First-principles data

We ran GGA-PBEsol on Cd5S3SeTe (space group R3m, rhombohedral) (remark: doubtful) and found that its lattice thermal conductivity along the c axis at 300 K is 2.090 W/(m K). When r-BN (space group R3m) is calculated with rev-vdW-DF2 (remark: doubtful), the lattice thermal conductivity along the c axis at 300 K is 7.310 W/(m K). In the lab, BN (P63/mmc) shows a thermal conductivity of 4.8 W/(m K) (along c, 295 K, time-domain thermoreflectance). We ran GGA-PBEsol on GaZnAsS (space group R3m, rhombohedral) (remark: doubtful) and found that its lattice thermal conductivity along the c axis at 300 K is 19.18 W/(m K). When ZnHgMg2Se4 (space group P-4m2, tetragonal) is calculated with r²SCAN (remark: doubtful), the lattice thermal conductivity along the c axis at 300 K is 0.812 W/(m K).